Computed values

Ni6Zn2C (Fm-3m), pH: 7 | a Pourbaix diagram (r2SCAN, with tabulated energies of ions and oxides) | Pourbaix decomposition energy at pH 7 and 1.23 V: 2.74 eV/atom | mole fraction of constituent elements other than O and H leached or evolved as gas at 1.23 V, pH 7: 100 % | volume of oxygen-bearing solid decomposition products relative to the original volume at 1.23 V and pH 7: 0.0
Hg3Te2Se (Imm2), pH: 7 | a Pourbaix diagram (r2SCAN+rVV10, with tabulated energies of ions and oxides) | Pourbaix decomposition energy at pH 7 and 1.23 V: 2.04 eV/atom | mole fraction of constituent elements other than O and H leached or evolved as gas at 1.23 V, pH 7: 33 % | volume of oxygen-bearing solid decomposition products relative to the original volume at 1.23 V and pH 7: 1.3
NaI3O8 (P-4), pH: 7 | a Pourbaix diagram (r2SCAN, with tabulated energies of ions and oxides) | Pourbaix decomposition energy at pH 7 and 1.23 V: 0.15 eV/atom | mole fraction of constituent elements other than O and H leached or evolved as gas at 1.23 V, pH 7: 100 % | volume of oxygen-bearing solid decomposition products relative to the original volume at 1.23 V and pH 7: 0.0